First-principles data

Crystal; Symmetry; Case; Theory; Volume [Å^3/atom]; experimental value
tetragonal Be4CsP3; #123; 4 GPa; DFT-PBEsol; 16; -
rhombohedral GeBi2Te4; #166; +0.75% strain applied along the [1-100] axis; r²SCAN+rVV10; 33; unstrained GeBi2Te4 (R-3m): volume 29.61 Å³/atom (diffraction)
monoclinic Rh2Fe2Ba2As3P; #5; -; MACE-MPA-0 (machine-learned potential); 21; -
orthorhombic SnSi3; #59; -2.25% (010) biaxial strain; GFN1-xTB (tight binding); 24; -
orthorhombic CdMg2Te3; #36; -; DFT-PBEsol; 34; -
rhombohedral SnInPd3Se2; #166; -; DFT-PBEsol; 19; -
rhombohedral BiKSe2; #160; 6 GPa; MACE-MPA-0+D3(BJ) (machine-learned potential); 27; BiKSe2 (R-3m) at ambient pressure: volume 30.22 Å³/atom (298 K, diffraction)
cubic AlFe2Ti; #225; -; DFT-r2SCAN; 12; -
monoclinic AuAgBa2O4; #12; -; PBE0+SOC; 18; -
hexagonal Al3Pd2Y; #191; -; TPSS; 17; -
triclinic HfSnSiGeO7; #1; -2.4% strain applied along the [001] axis; DFT-PBEsol; 13; -
LaPt3B; P4mm; -; DFT-r2SCAN; 17; -
tetragonal Zr5GeTa2C2; #139; -; DFT-r2SCAN; 18; -
monoclinic SnIn2GeSe4; #10; -; DFT-HSE06; 25; -
trigonal BiPbCsCl6; #149; -; PET-MAD-S 1.6 (machine-learned potential); 39; -
tetragonal AuFe; #129; -; PET-OMat-S (machine-learned potential); 15; -
NiGe; I41/amd; -; DFT-PBEsol; 13; NiGe (Pnma): volume 13.40 Å³/atom (diffraction)
rhombohedral SrClBr; #166; -0.5% (11-20) biaxial strain; PET-MAD-S 1.6 (machine-learned potential); 31; -
tetragonal ZnMgO2; #115; 4.5 GPa; PET-OMAD-S (machine-learned potential); 11; -
tetragonal MgLuNO; #123; -; PET-OMat-S (machine-learned potential); 12; -
InAl2P2N; I-4m2; -; PET-OMat-S (machine-learned potential); 18; -
tetragonal FeBa2O2F2; #139; -; DFT-r2SCAN; 17; -
KAs4O6Cl; P6/mmm; -; DFT-PBEsol; 18; volume 17.68 Å³/atom (diffraction)
hexagonal Al3Ga2NiSc3; #189; -; AM05; 17; -
cubic VAlO4; #216; -; r²SCAN-L; 21; -
rhombohedral HfMgO3; #148; -; WC; 11; -
orthorhombic Sn2VTiO8; #71; -; DFT-PBEsol; 11; -
tetragonal InPd2Zn; #123; -; rMS-RPBEl; 16; -
tetragonal PtNiCo2Zr8; #89; -; AM05; 18; -
Ga2Al2B3Sb7; I-4m2; -; r²SCAN+D3(BJ)-ATM; 24; -
hexagonal CdRbCl3; #194; +1.5% (10-10) biaxial strain; r²SCAN+D3(BJ)-ATM+SOC; 29; unstrained CdRbCl3 (Pnma): volume 26.90 Å³/atom (diffraction)
trigonal Al2LaGe2; #164; -; r²SCAN+rVV10; 22; volume 22.43 Å³/atom (diffraction)